Computed values

We ran PBE on PbCaFeNbO6 [F-43m] and found that its volume is 12 Å³ per atom. We ran WC on monoclinic Ag2CO3 (remark: doubtful) and found that its hole mass (harmonic mean over directions) is 1.145 m_e. Experimentally, Cs2NaCrF6 (R-3m) has a = 6.231, c = 30.24 Å (12L elpasolite, Cs2NaCrF6 type). We ran PBE+U on Cs2NaCrF6 [R-3m] and found that its lattice constant a is 6.359 Å and its lattice constant c is 30.98 Å. When In4Al2P5Sb [Pm] is calculated with PBE+D3(BJ), the formation energy is -0.3 eV per atom. We ran PBE on GdScTe2 [R-3m] (-1.6% uniaxial strain along [1-100]) (remark: doubtful) and found that its density of states within about 0.2 eV of the Fermi level is 0.995 states/eV per atom and its spin polarisation near the Fermi level is -44.18 %. When CuZn3O4 [C2/m] (-1.5% (001) biaxial strain, out-of-plane dimension fixed) is calculated with PBE, the net magnetic moment is 0.1 μB per atom. In the lab, unstrained CuGaSe2 (I-42d) shows a highest zone-centre phonon of 257 cm⁻¹ (polarised infrared reflectivity). When chalcopyrite CuGaSe2 (+3% (001) biaxial strain, out-of-plane dimension fixed) is calculated with PET-OMAD-S+D3(BJ) (machine-learned potential) (remark: without LO-TO splitting), the highest zone-center phonon frequency is 228 cm⁻¹. When LaYAl2O6 [I-42m] is calculated with SevenNet-0 (machine-learned potential), the lowest optical phonon at the zone centre (negative if imaginary) is -117.2 cm⁻¹. We ran optB88-vdW on SnZrGe2Se8 [Pmm2] and found that its density of states within about 0.4 eV of the Fermi level is 0.467 states/eV per atom. When YSeH [P-6m2] (biaxially strained by +0.5% in the (0001) plane) is calculated with PBE, the mean electron effective mass is 0.27 electron masses. We ran r²SCAN on Mg2AgZn [Fm-3m] and found that its computed band gap is 0.0 eV. We ran r²SCAN on WHfSi2O8 [Imm2] (+2% (001) biaxial strain, out-of-plane dimension fixed) and found that its mean in-plane stress, positive in tension is 10.06 GPa. We ran LDA on a sheet of Hf3S4Se2 (+1% uniaxial strain in its plane, at right angles to a shortest lattice vector) and found that its ionization potential is 6.1 eV. When GaBP2 [P3m1] (+2% biaxial strain in the (0001) plane) is calculated with PBEsol, the volume is 16 Å³ per atom. In the lab, unstrained Ag2V4O11 (C2/m) shows a volume of 12.13 Å³/atom (diffraction). We ran MACE-MPA-0 (machine-learned potential) on epsilon-Ag2V4O11 ([001] axis strained uniaxially by +1.5%) and found that its volume is 13 Å³ per atom. In experiments on unstrained MgSiN2 (wurtzite-derived orthorhombic, Pna21), the highest zone-centre phonon is 1026 cm⁻¹ (powder, Raman). We ran LDA on chalcopyrite MgSiN2 (biaxially strained by -3.6% in the (001) plane) (remark: without LO-TO splitting) and found that its highest zone-center phonon frequency is 895 cm⁻¹. We ran PBEsol on WFeZn2 [P4/mmm] and found that its density is 11.41 g/cm³, its mean distance to the nearest neighbour is 2.610 Å, its lattice constant a is 2.610 Å, its lattice constant c is 7.916 Å and its mean distance from the W site to its 14 nearest neighbours is 2.873 Å. We ran AM05 on W2MoCrN4 [P-3m1] ([0001] axis strained uniaxially by -1%) (remark: doubtful) and found that its computed band gap is 0.0 eV. We ran PBE on Ge5Si3 [P3m1] (-3.6% uniaxial strain along [0001]) and found that its lowest optical phonon at the zone centre (negative if imaginary) is 47.87 cm⁻¹. We ran r²SCAN on AlNO4 [P21] and found that its computed band gap is 6.3 eV. When Mo3Si5C8 [P3m1] (biaxially strained by -0.75% in the (0001) plane) is calculated with r²SCAN, the lattice constant a is 3.079 Å, the lattice constant c is 21.81 Å, the density is 4.863 g/cm³, the mean distance to the nearest neighbour is 1.911 Å, the shortest distance from Si to its first shell of neighbours is 1.862 Å and the longest distance from Si to its first shell of neighbours is 1.954 Å. When ordered CdSe0.75Te0.25 [P3m1] is calculated with PBEsol, the formation energy is -0.5 eV per atom. When SrPbZr2O6 [I-42m] is calculated with AM05 (remark: doubtful: it includes the strain energy of another functional's geometry), the formation energy is -3.0 eV per atom. We ran r²SCAN on ZrMo2HfSi4 [Pmm2] (pressurized to 4 GPa) and found that its density of states within about 0.2 eV of the Fermi level is 0.382 states/eV per atom.